Pt2HfSe3Te3 [Cm] / HSE06+D3(BJ) / calculated energy gap: 0.31 eV
Fe2Pt2Pd5 [C2/m], (010) surface, 3.8 Å film / HISS / calculated energy gap: 0.00 eV
Fe3Ce2LaGe9 [Fmm2] / DFT (r2SCAN) / calculated energy gap: 0.00 eV
Mg3Ir2PtIn3 [P-62m] / hybrid DFT (HSE06) / calculated energy gap: 0.00 eV
Cu8AgPt3 (001) surface [C2/m], 19.2 Å thin film / DFT (r2SCAN) / calculated energy gap: 0.00 eV
AlFeCrHf [F-43m] / PBEsol+DMFT / calculated energy gap: 0.34 eV
CrMoW2N4 [P-6m2] / HSEsol / calculated energy gap: 0.00 eV
MnAgSe2 (11-20) surface [P-3m1], 7.5 Å thin film / HSE12 / calculated energy gap: 0.00 eV
Ca2PdAu, (010) film, about 9 Å thick (on the ordered crystal's own axes), with Cu for the outermost Au / DFT (r2SCAN) / calculated energy gap: 0.00 eV
Ti5Te [Cmmm], (100) surface, 4.0 Å film / r2SCAN+SOC / calculated energy gap: 0.00 eV
SnCuAg2Se4 [I-4] / GAM / calculated energy gap: 0.00 eV
GaInHf6N [F-43m] / hybrid DFT (HSE06) / calculated energy gap: 0.00 eV
Ga3Co2Sc [Cmcm] / WC / calculated energy gap: 0.00 eV
Ru5Nb2Ti3 (110) surface [P4/mmm], 6.5 Å thin film / hybrid DFT (HSE06) / calculated energy gap: 0.00 eV
CoRh2Fe (100) surface [I-4m2], 5.5 Å thin film / DFT (r2SCAN) / calculated energy gap: 0.00 eV
hexagonal Gd2O2S [P-3m1], (10-11) surface, 8.9 Å film / hybrid DFT (HSE06) / calculated energy gap: 0.90 eV; vs experimental value: bulk Gd2O2S (P-3m1): optical gap 4.6 eV (roughly, at an unstated temperature)
RuSrPF (100) surface [P4/nmm], 8.0 Å thin film / hybrid DFT (HSE06) / calculated energy gap: 0.00 eV
GaAgMgCa (110) surface [F-43m], 4.9 Å thin film / hybrid DFT (HSE06) / calculated energy gap: 0.00 eV
Ga2Al2NP3 [P3m1], (11-20) surface, 3.7 Å film / hybrid DFT (HSE06) / calculated energy gap: 3.15 eV
Ni4CoFe5 (110) surface [P4/m], 7.9 Å thin film / hybrid DFT (HSE06) / calculated energy gap: 0.00 eV
Ga4Ca (100) surface [I4/mmm], 13.0 Å thin film / DFT (r2SCAN) / calculated energy gap: 0.00 eV
ordered Ge1.5Si1.5C [Pmm2] / hybrid DFT (HSE06) / calculated energy gap: 0.46 eV
ordered In0.8Al0.2As0.2Sb0.8 (100) surface [Imm2], 9.0 Å thin film / hybrid DFT (HSE06) / calculated energy gap: 1.23 eV
MoV2Nb8 (001) surface [C2/m], 10.6 Å thin film / hybrid DFT (HSE06) / calculated energy gap: 0.00 eV